First-principles data

| crystal | space group | system | functional | remark | result | lab value |
|---|---|---|---|---|---|---|
| tetragonal ordered Hf0.5Ti0.5PtCuIn | I-4 | - | r²SCAN | - | heat of formation -0.50 eV per atom | - |
| Cu2TlAlSe4 | Aem2 | - | MACE-MPA-0 (machine-learned potential) | - | G_Hill 16.78 GPa; VRH-averaged elastic modulus E 45.07 GPa; highest Γ-point phonon frequency of the simulation cell 335.7 1/cm; total energy with respect to the I-42m-ordered phase 25.09 meV/atom; Poisson's ratio (Hill) 0.343; longitudinal wave velocity of the polycrystalline aggregate 3.501 km/s | - |
| Mn2FeCo4Ni5 | Pmm2 | -1.5% biaxial strain in the (001) plane | GGA-PBEsol | - | V/N 10.4 Å3/atom | - |
| cubic Sr2HfPtO6 | Fm-3m | - | vdW-DF-C09 | doubtful | harmonic mean of the directional hole effective masses 1.628 mₑ | - |
| C18H12N2Se2 | C2 | - | HSE06+D3(BJ) | - | calculated band gap 3.62 eV | - |
| monoclinic ordered Hf0.5Zr0.5Mo2O8 | C2 | +1% (001) biaxial strain | GGA-PBEsol | doubtful | harmonic mean of the directional hole effective masses 2.109 mₑ | - |
| orthorhombic Ni3Pt2Ga | Cmmm | same cell size and shape as Ni3Cu2Ga | GGA-PBEsol | - | electronic DOS in a window of about ±0.2 eV centered on the Fermi energy 0.857 states/eV per atom | - |
| monoclinic Na5NpO6 | C2/m | +1.5% (100) biaxial strain | GGA-PBEsol | - | εs 13.8 | - |
| D022 Pd3In | - | -1% (001) biaxial strain | r²SCAN | - | V/N 16.0 Å3/atom | - |
| CoC4N2H4F2 | Cmmm | - | rVV10 | not the ground state | magnetization M 0.23 Bohr magnetons per atom | - |
| rhombohedral LuAlB2O6 | R-3 | under biaxial strain of +2.4% in the (0001) plane, other dimensions fixed | HSE | - | lowest photon energy hν with α ≥ 10 μm⁻¹ 7.970 eV; optical reflectance for 589 nm light 6.949 %; refractive index n (λ = 589 nm) 1.716; Im(ñ) at 589 nm 0.000; refractive index n (λ = 193 nm) 1.907; Im(ñ) at 193 nm 0.000 | - |
| Ta2GaC MAX phase | P63/mmc | -2% (0001) biaxial strain | GGA-PBEsol | - | electronic DOS in a window of about ±0.2 eV centered on the Fermi energy 0.349 states/eV per atom; total energy per atom referenced to zero strain 11.49 meV/atom; average in-plane stress (tensile positive) -6.973 GPa | - |
| KLiSe | P4/nmm | - | HSE | - | calculated band gap 3.58 eV | - |
| PtN2 | Pa-3 | +1.5% uniaxial strain along [001] | PET-OMat-S (machine-learned potential) | - | V/N 9.6 Å3/atom | - |
| rhombohedral RuCo3Ag | R3m | - | GGA-PBEsol | - | magnetization M 0.94 Bohr magnetons per atom | - |
| PdCo2Pt5Ni2 | P2/m | - | r²SCAN | - | longitudinal wave velocity of the polycrystalline aggregate 4.621 km/s; transverse acoustic velocity vT in polycrystalline form 2.357 km/s; Debye temperature (elastic) 328.9 K | - |
| hexagonal TiPo | P63/mmc | - | r2SCAN+SOC | - | V/N 23.8 Å3/atom | volume = 22.66 Å³/atom (diffraction) |
| tetragonal Zr3W2 | I4/mmm | - | GGA-PBEsol | - | lowest zone-center optical phonon frequency (negative if imaginary) 62.55 1/cm | - |
| CdZn5S6 | R3 | - | HSE | - | unit cell dimension a 6.733 Å; lattice parameter c 19.07 Å; D_calc 4.202 g/cm³; ⟨dNN⟩ 2.363 Å; shortest S–neighbor distance in the first coordination shell 2.336 Å; longest S–neighbour distance in the first coordination sphere 2.519 Å | - |
| tetragonal Sr2B2SiO7 | P-421m | - | r²SCAN | - | conduction-band effective mass 0.57 mₑ | - |
| rhombohedral C3H12AlN | R3m | +3.6% (11-20) biaxial strain | rVV10 | - | conduction-band effective mass 1.56 mₑ | - |
| CsCl-type FeAl | - | +1% strain applied along the [110] axis | r²SCAN | - | magnetization M 0.40 Bohr magnetons per atom | - |
| cubic HfO2 | - | - | rVV10+U | - | V/N 11.2 Å3/atom | volume = 11.15 Å³/atom (diffraction) |
| orthorhombic PdSn3 | Pmmn | - | r²SCAN | - | unit cell dimension a 3.524 Å; b-axis length 6.014 Å; lattice parameter c 8.835 Å; D_calc 8.205 g/cm³; ⟨dNN⟩ 2.781 Å; shortest Pd–neighbor distance in the first coordination shell 2.760 Å | - |
| alpha-Ga2O3 | R-3c | +1.2% (10-10) biaxial strain | r²SCAN | doubtful | harmonic mean of the directional hole effective masses 1.291 mₑ | - |
| trigonal CaInVF6 | P312 | +2% strain applied along the [0001] axis | HSE | - | calculated band gap 3.46 eV | - |
| monoclinic ordered Cd0.125Hg0.375Mg0.5S0.25Se0.75 | Cm | +2% [010] uniaxial strain, lateral dimensions fixed | r²SCAN | - | harmonic mean of the directional hole effective masses 0.274 mₑ; total energy per atom referenced to zero strain 2.346 meV/atom; axial stress under uniaxial loading (tensile positive) 1.454 GPa | - |
| hexagonal Ba5Ga5Sn | P-6m2 | - | GGA-PBEsol | - | electronic DOS in a window of about ±0.4 eV centered on the Fermi energy 0.443 states/eV per atom | - |
| tetragonal AgCuBi | I4/mmm | +2.4% [100] uniaxial strain, lateral dimensions fixed | r²SCAN | - | electronic DOS in a window of about ±0.2 eV centered on the Fermi energy 0.431 states/eV per atom; total energy per atom referenced to zero strain 3.450 meV/atom; axial stress under uniaxial loading (tensile positive) 2.352 GPa | - |
| rhombohedral InGa6Sb7 | R3 | - | HISS | - | conduction-band effective mass 0.04 mₑ | - |
| tetragonal Mg2TiO4 | I4/mmm | - | RPA@r2SCAN | - | heat of formation -2.74 eV per atom | Mg2TiO4 (Fd-3m): formation enthalpy = -2165 kJ/mol (298 K) |
| MgZrNi2 | P42/mmc | - | GGA-PBEsol | doubtful | total energy with respect to the Fm-3m-ordered phase 57.31 meV/atom | - |